Calculated properties

[PW91] BiRuO3 (No. 99): density of states within about 0.4 eV of the Fermi level = 0.540 states/eV per atom
[PET-OMat-S (machine-learned potential)] HfMoN2 (No. 156): volume = 11.1 Å³/atom
[GGA-PBE] GeSiO4 (No. 65), at 8 GPa: lowest optical phonon at the zone centre (negative if imaginary) = 173.9 cm⁻¹, mean electronic relative permittivity = 3.846, long-wavelength refractive index (mean over directions) = 1.961
[MACE-MPA-0 (machine-learned potential)] HfTiN2O (No. 8): lowest optical phonon at the zone centre (negative if imaginary) = 35.95 cm⁻¹
[GFN1-xTB (tight binding)] ZrMoS4 (No. 187) (remark: doubtful: it relaxed to a cell whose proportions differ from the given one's by over 8%; without LO-TO splitting): highest zone-center phonon frequency = 368 cm-1
[optB88-vdW] BaH2GeO4 (No. 122), at 6 GPa: volume = 12.2 Å³/atom
[GLLB-SC] GaAlO3 (Cm), +3% uniaxial strain along [100] (remark: doubtful): hole mass (harmonic mean over directions) = 5.716 m_e
[rev-vdW-DF2] WMoSe4 (P-6m2), -3.6% biaxial strain in the (0001) plane: strain normal to the (0001) plane = 1.770 %
[PBE+U] Ba3CrNiO6 (No. 167): volume = 15.2 Å³/atom
[vdW-DF2] Mo2Pt3Pd (No. 25), +2% biaxial strain in the (001) plane: density of states within about 0.2 eV of the Fermi level = 0.797 states/eV per atom, energy relative to the unstrained cell = 15.77 meV/atom, mean in-plane stress, positive in tension = 7.042 GPa
[GGA-PBEsol] WReSe4, two-dimensional (2D) nanosheet: density of states within about 0.2 eV of the Fermi level = 0.238 states/eV per atom
[MACE-MPA-0 (machine-learned potential)] ZrNb7N8 (No. 47): volume = 11.2 Å³/atom
[GW (G0W0@PBE)] CaTiO3 (Amm2): theoretical smallest direct gap = 4.752 eV; vs measured: CaTiO3 (orthorhombic perovskite, Pnma): smallest direct gap = 3.5 eV (Gamma-Gamma, approximate)
[PBE+D3(BJ)] CdZnCl2Br2 (No. 8): theoretical band gap = 3.05 eV
[rVV10] TiPtS4 (C2/m): volume = 19.8 Å³/atom
[SCAN] CaBi2SnO6 (R-3), +1.5% biaxial strain in the (0001) plane, other dimensions held: theoretical smallest direct gap = 3.143 eV
[GGA-PBE] Cd2SbCl (No. 166): volume = 27.8 Å³/atom
[PET-MAD-S 1.6 (machine-learned potential)] AgCuAl2 (No. 187), -1.5% biaxial strain in the (0001) plane, other dimensions held: energy relative to the unstrained cell = 4.934 meV/atom, mean in-plane stress, positive in tension = -3.671 GPa
[SevenNet-0 (machine-learned potential)] CoAg2 (No. 164) (remark: not the ground state): volume = 15.5 Å³/atom
[GGA-PBE] Mg2ZrVS6 (No. 146): formation energy = -1.19 eV/atom
[rev-vdW-DF2] Mo2STe3 (No. 156), P3m1 order with 14% unlike pairs: energy relative to the P3m1 order with 22% unlike pairs = -0.001 meV/atom
[PBE+D3(BJ)] 1T-HfSe2 (No. 164), -1.5% uniaxial strain along [11-20]: lowest optical phonon at the zone centre (negative if imaginary) = 97.82 cm⁻¹
[GGA-PBE] Hf2Ni3Si4 (No. 64): largest spin moment on one atom = 0.000 μB
[MACE-MPA-0 (machine-learned potential)] MnAlO3 (No. 2), +1.2% biaxial strain in the (001) plane: energy relative to the unstrained cell = 3.142 meV/atom, mean in-plane stress, positive in tension = 4.245 GPa
[PBE+D3(BJ)] Se (P3121), +2% biaxial strain in the (0001) plane: lowest optical phonon at the zone centre (negative if imaginary) = 120.5 cm⁻¹
[GGA-PBEsol] ZrGa2-type TiAl2, -0.75% biaxial strain in the (001) plane: lattice constant a = 3.873 Å, lattice constant b = 11.96 Å, lattice constant c = 3.992 Å, density = 3.657 g/cm³, mean distance to the nearest neighbour = 2.697 Å, shortest distance from Ti to its first shell of neighbours = 2.695 Å; vs measured: TiAl2 (Cmmm): a = 3.959, b = 12.094 Å (diffraction, on the paper's own axes); unstrained TiAl2 (I41/amd): density = 3.512 g/cm³ (X-ray density)
[PET-OMat-S (machine-learned potential)] GaSc2BN4 (No. 6): volume = 10.7 Å³/atom
[GGA-PBE] CdHgSSe (No. 156) (remark: without LO-TO splitting): highest zone-center phonon frequency = 239 cm-1
[r²SCAN] AlBN2, sheet: theoretical band gap = 3.90 eV
[DFT-LDA] AgInAsCl (P3m1), -1% biaxial strain in the (0001) plane: lowest optical phonon at the zone centre (negative if imaginary) = 25.82 cm⁻¹
[r²SCAN] In2GaAlO6 (No. 146): theoretical smallest direct gap = 2.902 eV
[GGA-PBE] MgPb4SSe4 (No. 107), +2.4% biaxial strain in the (110) plane, other dimensions held: mean distance to the nearest neighbour = 2.846 Å, shortest distance from Pb to its first shell of neighbours = 2.842 Å, longest distance from Pb to its first shell of neighbours = 3.687 Å